According to PBE, NbTi3O8 (niobium titanium oxide) in C2/m (under uniaxial strain of +2.4% in the [100] direction) has a first-shell Nb bond distance (max.) of 2.032 Å and an avg. transverse strain ε_T of -0.884 %.
At the vdW-DF-cx level, In2Ga6Te3Se5 in P3m1 (at 2 GPa) shows a theoretical E_gap of 0.3 eV.
According to r2SCAN, AuVO2 (gold vanadium oxide) in R-3m has a magnetic moment per atom of 0.3 μB/atom.
According to r2SCAN, Cr6OsO12 (chromium osmium oxide) in R-3 has a magnetic moment per atom of 0.9 μB/atom.
At the PBEsol level, NaYGe2O6 in P4/mmm (at 4 GPa) (remark: doubtful) shows a m_h* (harmonic average over directions) of 1.998 m_0.
Experimentally, BaTiO3 (P4mm) has a band gap of 3.05 eV (approximate value). According to PBEsol0, barium titanate in C222_1 has a theoretical E_gap of 4.3 eV.
At the PBE level, Sn2Al in I4/mmm (-4.5% uniaxial strain along [110]) (remark: doubtful) shows a strain energy of -2.923 meV/atom.
In experiments on ZrTe2 (P-3m1), the formation enthalpy is -294.1 kJ/mol (powder, 298.15 K, fluorine combustion calorimetry). At the PBEsol level, zirconium ditelluride in P-3m1 (remark: doubtful: it includes the strain energy of another functional's geometry) shows a formation energy per atom of -0.9 eV atom⁻¹.
At the PBEsol level, β-NaS in P63/mmc (+2% biaxial strain in the (0001) plane) shows a m_e* of 0.56 m_0.
According to PET-OMAD-S (machine-learned potential), ordered AlAs0.5Sb0.5 in R3m ((11-20) biaxial strain, ε = -1%) has a min. optical phonon freq. at Γ (imag. as negative) of 56.11 cm⁻¹.
At the PBE level, Al1 F1 Hf1 N2 in P-6m2 shows a crystal density of 7.179 g/cm3, a ⟨d_NN⟩ of 1.941 Å, a cell parameter a of 3.324 Å, a c lattice constant of 6.102 Å and an average of the 5 shortest interatomic distances from the Al site of 1.887 Å.
At the PBE+D3(BJ) level, WMoSe2Te2 in P-6m2 (-1.5% biaxial strain in the (0001) plane) shows a strain along the (0001) plane normal of 0.640 %.
At the SevenNet-l3i5+D3(BJ) (machine-learned potential) level, Ga5P2As3 in R3m shows a formation energy per atom of -0.3 eV atom⁻¹.
According to LDA, gahnite (zinc aluminate) ((001)-plane biaxial strain: +2.4%, cell clamped out of plane) has a theoretical E_gap of 3.8 eV.
According to r2SCAN, ordered In0.5Al0.5BN2 in Pm ((010) biaxial strain, ε = +1%) (remark: doubtful) has a m_h* (harmonic average over directions) of 0.590 m_0.
At the PBEsol level, C2 Si1 Ta1 Ti2 in P6_3mc ((0001) biaxial strain, ε = +2.25%) shows a D(E) averaged from about 0.4 eV below to about 0.4 eV above E_F of 0.352 states/eV per atom.
In experiments on ScNbO4 (monoclinic wolframite-type, P2/c) at ambient pressure, the band gap is 4.8 eV (powder, UV-vis diffuse reflectance). At the HSE06 level, scandium niobate in P-4m2 (P = 8 GPa) shows a theoretical E_gap of 3.2 eV.
Experimentally, unstrained MgTe (β, wurtzite, P63mc) has a static permittivity of 6.1. At the PBE level, wurtzite MgTe in P63mc (+1.6% biaxial strain in the (11-20) plane) shows a static dielectric constant ε_0 of 8.
According to PBE, ordered Sn0.125Ge0.875 in Pmm2 has an average volume per atom of 26 Å³/atom.
At the PBEsol level, PbAl2ZrO6 (lead aluminum zirconium oxide) in R32 shows a m_h* (harmonic average over directions) of 1.236 m_0.
In the lab, unstrained Cu4O3 (I41/amd) shows an ordered moment of 0.46 μB (single crystal, for Cu, single-crystal neutron diffraction). According to WC, Cu4O3 in I41/amd (-3% biaxial strain in the (001) plane) has a D(E) averaged from about 0.4 eV below to about 0.4 eV above E_F of 0.503 states/eV per atom and a largest atomic spin magnetic moment of 0.003 μB.
As measured, LiF (Fm-3m) has a highest zone-centre phonon of 305.2 cm⁻¹. At the CHGNet 0.3.0 (machine-learned potential) level, wurtzite lithium fluoride (remark: without LO-TO splitting) shows a highest Γ-point phonon frequency of 449 cm⁻¹.
Experiment gives Lu (P63/mmc) a volume of 29.50 Å³/atom (diffraction). According to vdW-DF2, hexagonal close-packed lutetium has an average volume per atom of 30 Å³/atom.
At the PBEsol level, Ge1 Si3 Sn2 in Cm (under uniaxial strain of -1.5% in the [001] direction) shows a theoretical E_gap of 0.0 eV.
At the PBE level, Hf2 O8 Si1 Zr1 in P-4m2 (P = 1.5 GPa) shows an average volume per atom of 11 Å³/atom.
According to PBE, Co3Ti2Si4 (cobalt titanium silicide) in P-3m1 has a D(E) averaged from about 0.2 eV below to about 0.2 eV above E_F of 0.688 states/eV per atom.
According to LAK, Co3Fe intermetallic in Pm-3m has a D(E) averaged from about 0.2 eV below to about 0.2 eV above E_F of 0.541 states/eV per atom, a mean magnitude of the group velocity on the Fermi surface of 4.472 10⁵ m/s, a spin polarisation of the electronic states near the Fermi level of -61.59 % and a largest atomic spin magnetic moment of 3.041 μB.
At the PBEsol level, Ge1 Si1 Sn1 in Imm2 shows a formation energy per atom of 0.1 eV atom⁻¹.
According to rev-vdW-DF2, ordered AlTe0.25Se0.375S0.375 in Cm ((100) biaxial strain, ε = -1.5%) has a theoretical E_gap of 1.0 eV.
According to PBEsol, NaV2O4 (sodium vanadium oxide) in Fd-3m has a theoretical E_gap of 0.0 eV.
At the PET-OMAD-S (machine-learned potential) level, Hf2TiN3 (hafnium titanium nitride) in P-3m1 ((0001) biaxial strain, ε = +3%) shows an average volume per atom of 11 Å³/atom.
According to PBEsol, PdPb4 in Ccce (-0.5% uniaxial strain along [010]) has a first-shell Pd bond distance (max.) of 2.901 Å and an avg. transverse strain ε_T of 0.204 %.